Calculated properties

Compound; Space group; Case; Method; Result; expt.
trigonal Ge3Si5C4; P3m1; -; DFT (PBEsol); D(E) averaged from about 0.4 eV below to about 0.4 eV above E_F 0.261 states/eV per atom; -
trigonal AlGaNP; P3m1; -; DFT (PBE); volume 15.5 A^3/atom; -
rhombohedral InSc3YN5; R3m; +2.4% (0001) biaxial strain; DFT (PBEsol); "strain energy E_s 17.87 meV per atom; average in-plane stress (σ_xx + σ_yy)/2 (tensile > 0) 9.679 GPa"; -
AlIn3O6; R3; -; SevenNet-l3i5 (machine-learned potential); volume 12.0 A^3/atom; -
La2Co2O3Se2; I4/mmm; spins ferromagnetic; hybrid DFT (HSE06); net spin moment 0.67 μB per atom; -
NbP; I41md; -3% biaxial strain in the (100) plane; DFT (PBE); "c-axis length 11.09 Å; density 6.666 g/cm^3; ⟨d_NN⟩ 2.510 Å; shortest center-to-vertex distance in the Nb coordination polyhedron 2.494 Å; distance from Nb to its farthest first-shell neighbor 2.527 Å; strain perpendicular to the (100) plane 2.686 %"; "unstrained NbP (non-centrosymmetric tetragonal, I41md): a = 3.335, c = 11.379 Å (300 K, powder XRD); unstrained NbP (tetragonal, I41md): density = 6.54 g/cm³ (theoretical density)"
YAg2; I4/mmm; -; MS2; "D(E) averaged from about 0.2 eV below to about 0.2 eV above E_F 0.404 states/eV per atom; ⟨v_F⟩ 5.740 10⁵ m/s"; -
KCo2Se2; I4/mmm; -; DFT (PBEsol); "directionally averaged resistivity–mean free path product 16.29 10⁻¹⁶ Ω m²; basal-plane ρλ 12.51 10⁻¹⁶ Ω m²; c-axis resistivity scaling figure of merit (ρ_0λ) 41.20 10⁻¹⁶ Ω m²"; -